{"formula": "Na4ZrCO6", "sg": "C2", "case": "-1.5% biaxial strain in the (010) plane", "xc": "DFT (PBE)", "volume [Å^3/atom]": 14.6}
{"formula": "Pt2Pd2GeSi", "sg": "Cm, monoclinic", "xc": "DFT (PBEsol)", "volume [Å^3/atom]": 15.7}
{"formula": "Ga2InN3", "sg": "R3, rhombohedral", "case": "+0.8% uniaxial deformation along [0001]", "xc": "PET-OMat-S (machine-learned potential)", "volume [Å^3/atom]": 13.2}
{"formula": "Cu3Mg2CdP4", "sg": "P-42m, tetragonal", "xc": "PET-OMat-S (machine-learned potential)", "volume [Å^3/atom]": 18.4}
{"formula": "cubic double perovskite Ba2BiTaO6", "xc": "MACE-MPA-0+D3(BJ) (machine-learned potential)", "volume [Å^3/atom]": 16.2}
{"formula": "SnCd3Se2Te2", "sg": "C2/m, monoclinic", "case": "-1% (001) biaxial strain", "xc": "PET-OMAD-S (machine-learned potential)", "volume [Å^3/atom]": 25.2}
{"formula": "BP", "sg": "P-6m2, hexagonal", "xc": "rev-vdW-DF2", "volume [Å^3/atom]": 15.9, "expt.": "BP (F-43m): volume 11.77 Å³/atom (diffraction)"}
{"formula": "BaSrTi2O6", "sg": "P4/mmm, tetragonal", "case": "-2.4% (100) biaxial strain", "xc": "DFT (PBE)", "volume [Å^3/atom]": 12.3}
{"formula": "CuSnAl", "sg": "Fmmm, orthorhombic", "xc": "DFT (PBEsol)", "volume [Å^3/atom]": 17.4}
{"formula": "MnFePtNi", "sg": "Pmm2, orthorhombic", "case": "-1% (001) biaxial strain", "xc": "DFT (PBE)", "volume [Å^3/atom]": 13.1}
{"formula": "Au3Cu", "sg": "Pm-3m", "case": "-1% uniaxial strain along [001]", "xc": "DFT-LDA", "volume [Å^3/atom]": 15.5, "expt.": "unstrained Au3Cu (Pm-3m): volume 17.07 Å³/atom (diffraction)"}
{"formula": "Mg3Cd4HgTe8", "sg": "Pm", "xc": "MACE-MPA-0 (machine-learned potential)", "volume [Å^3/atom]": 36.1}
{"formula": "Na2V2O3S3", "sg": "R3m, rhombohedral", "xc": "DFT (PBE)", "volume [Å^3/atom]": 14.9}
{"formula": "Ge5Si7", "sg": "P3m1, trigonal", "case": "-2% uniaxial deformation along [1-100]", "xc": "PET-OMAD-S (machine-learned potential)", "volume [Å^3/atom]": 20.8}
{"formula": "RhCo2Al3", "sg": "P-3m1, trigonal", "xc": "SevenNet-l3i5 (machine-learned potential)", "volume [Å^3/atom]": 12.3}
{"formula": "Pb2HfTiO6", "sg": "Fm-3m, cubic", "case": "+2.4% uniaxial deformation along [110]", "xc": "r2SCAN meta-GGA", "volume [Å^3/atom]": 13.2}
{"formula": "W2CO", "sg": "Cc, monoclinic", "case": "at 6 GPa", "xc": "PET-OMat-S (machine-learned potential)", "volume [Å^3/atom]": 11.3}
{"formula": "Al2CuSn", "sg": "C2/m", "case": "at 0.5 GPa", "xc": "DFT (PBEsol)", "volume [Å^3/atom]": 17.7}
{"formula": "LaRu3SiSb", "sg": "P-6m2, hexagonal", "case": "+1.6% uniaxial deformation along [1-100]", "xc": "PET-OMAD-S (machine-learned potential)", "volume [Å^3/atom]": 18.1}
{"formula": "Cu2GaAlSe4", "sg": "I-4, tetragonal", "case": "-1.5% uniaxial deformation along [001]", "xc": "MACE-MPA-0 (machine-learned potential)", "volume [Å^3/atom]": 22.4}
{"formula": "Tl2NCl", "sg": "Pmn21, orthorhombic", "xc": "DFT-LDA", "volume [Å^3/atom]": 22.6}
{"formula": "TaMo", "sg": "P4/nmm, tetragonal", "xc": "LAK", "volume [Å^3/atom]": 17.5}
{"formula": "Hg3S2Se", "sg": "Imm2", "xc": "Stillinger-Weber (force field)", "volume [Å^3/atom]": 26.1}
{"formula": "Zn5Se4Te", "sg": "I-4m2, tetragonal", "xc": "revPBE+D3(BJ)", "volume [Å^3/atom]": 23.5}
{"formula": "Ni2Al5", "sg": "I4/mmm", "case": "-1.2% uniaxial strain along [110]", "xc": "MACE-MPA-0 (machine-learned potential)", "volume [Å^3/atom]": 13.9}
{"formula": "AsSbSeTe2", "sg": "R3m", "xc": "DFT-LDA", "volume [Å^3/atom]": 27.4}
{"formula": "InGa3Sb4", "sg": "P-4m2", "case": "Pmm2 order", "xc": "DFT (PBEsol)", "volume [Å^3/atom]": 30.0}
{"formula": "HfPtPd2Ge2", "sg": "P2/m", "xc": "DFT (PBE)", "volume [Å^3/atom]": 16.6}
{"formula": "La2BiAlO6", "sg": "P4/mmm, tetragonal", "xc": "PET-OMat-S (machine-learned potential)", "volume [Å^3/atom]": 14.5}
{"formula": "CaCu5-type LaCu5", "xc": "r2SCAN meta-GGA", "volume [Å^3/atom]": 15.6}
{"formula": "HfTaSi4", "sg": "P2/c, monoclinic", "xc": "MACE-MPA-0 (machine-learned potential)", "volume [Å^3/atom]": 15.3}
{"formula": "GeTi2O6", "sg": "C2, monoclinic", "xc": "MACE-MPA-0 (machine-learned potential)", "volume [Å^3/atom]": 18.2}